With r²SCAN, we obtain for CaGa2O4 (No. 227) (without spin polarization) a heat of formation of -2.37 eV atom⁻¹. Calculations on Li2CrMoO4 (No. 26) with r²SCAN+rVV10 yield a magnetic moment of 0.10 μ_B/atom. Calculations on YbCu2Si2 (No. 139) with r²SCAN yield a heat of formation of -0.54 eV atom⁻¹. Calculations on CsPbH3 (No. 221) with r²SCAN yield a heat of formation of 0.03 eV atom⁻¹. With HSE06+D3, we obtain for Ti2Br (No. 166) a heat of formation of -0.28 eV atom⁻¹. With HSEsol, we obtain for CdGaAlS4 (No. 16) a magnetic moment of 0.00 μ_B/atom. With r²SCAN, we obtain for SrSn2P2 (No. 164) a volume per atom of 28.0 A^3/atom. Calculations on K2AgNbS4 (No. 70) with r²SCAN+rVV10 yield a ρ_calc of 3.14 g/cm3, a ΔE vs. competing phases of -5 meV per atom and a cohesive energy Ec of 4.17 eV atom⁻¹. With r²SCAN, we obtain for K2NaAl(BO3)2 (No. 164) a volume per atom of 11.0 A^3/atom. Calculations on Fe3CuBe2Si2 (No. 115) with r²SCAN yield a maximum atomic magnetic moment μ_max of 1.91 μ_B, a magnetic polarization J of 0.17 T, an absolute DOS spin polarization at EF of 30 % and a magnetic energy difference ΔE = E_other − EFM (lowest-energy other order) of -13 meV per magnetic atom. Calculations on Cs2AlH3 (No. 186) with HSEsol yield a heat of formation of -0.21 eV atom⁻¹. With HSE, we obtain for LiBaBi (P63/mmc) a volume per atom of 33.3 A^3/atom. Calculations on CoMnS2 (Pna21) with HSE yield a calculated smallest direct gap of 2.33 eV. With r²SCAN, we obtain for NaZn4Sb2As (No. 166) a ρ_calc of 5.43 g/cm3, a cohesive energy Ec of 2.06 eV atom⁻¹ and a DOS at the Fermi level of 0.19 per eV per atom. Calculations on β-TiCl3 with r²SCAN+U+rVV10 yield a ρ_calc of 2.62 g/cm3. Experiment gives TiCl3 (hexagonal) a density of 2.64 g/cm³ (298 K). With r²SCAN, we obtain for SrCu2As2 (No. 139) a volume per atom of 19.0 A^3/atom. Calculations on Li7Pb2 (No. 164) with r²SCAN yield a volume per atom of 18.5 A^3/atom. Experimentally, Li7Pb2 (P-3m1) has a volume of 18.66 Å³/atom (diffraction). With r²SCAN+rVV10, we obtain for Cs3Lu7Se12 (Pnnm) a ρ_calc of 6.58 g/cm3, a ΔE vs. competing phases of 1 meV per atom and a cohesive energy Ec of 5.09 eV atom⁻¹. With r²SCAN+U, we obtain for MnB2O4 (C2) a ρ_calc of 3.98 g/cm3. With QSGW, we obtain for Sr2RhH5 (I4mm) a calculated electronic band gap of 2.09 eV. Calculations on FeAlO2(OH)2 (No. 43) with r²SCAN+U yield a ρ_calc of 4.05 g/cm3. Calculations on Li2CrH7 (No. 44) with r²SCAN yield a heat of formation of -0.12 eV atom⁻¹. Calculations on BaLaI4 (No. 15) with r²SCAN yield a ρ_calc of 5.14 g/cm3, a ΔE vs. competing phases of -1 meV per atom, a cohesive energy Ec of 3.71 eV atom⁻¹ and a DOS at the Fermi level of 0.02 per eV per atom. Calculations on Cs3Au2Br (No. 63) with r²SCAN with spin-orbit coupling yield a valence-band-edge spin splitting calculated with r²SCAN of 0.000 meV, a r2SCAN Rashba coefficient αR at the valence band maximum of 0.00 eV Å, a CBM spin splitting (r2SCAN) of 0.000 meV, a Rashba parameter at the conduction band minimum (r2SCAN) of 0.00 eV Å and a valley splitting energy at the top of the valence band with the r2SCAN meta-GGA of 0.000 meV. With r²SCAN+U+rVV10, we obtain for CrF2 (No. 29) a ρ_calc of 3.87 g/cm3 and a ΔE vs. competing phases of 52 meV per atom. When CrF2 (monoclinic, P21/c) is measured, the density is 3.79 g/cm³. Calculations on LiCu2As2 (C2/m) (no spin) with r²SCAN+rVV10 yield a volume per atom of 16.2 A^3/atom. Calculations on KBiO2 (No. 43) with HSE yield a calculated smallest direct gap of 3.67 eV. With r²SCAN, we obtain for Sc2In3 (P4/m) (remark: the magnetic order is undecided) a magnetic moment of 0.07 μ_B/atom. With the RPA on formation and cohesion (on PBEsol's orbitals), we obtain for Sc2TiIr5B2 (No. 127) (remark: from hcp Ti) an energy of formation from the elements within the RPA of -0.92 eV atom⁻¹. With r²SCAN, we obtain for HfAuAl (No. 91) (without spin polarization) an elastic shear modulus of 80 GPa and a modulus of elasticity of 204 GPa. Calculations on Cs2MnBr2Cl4 (No. 139) with r²SCAN+U yield a heat of formation of -1.57 eV atom⁻¹. With r²SCAN, we obtain for BaIr (No. 62) a volume per atom of 30.7 A^3/atom.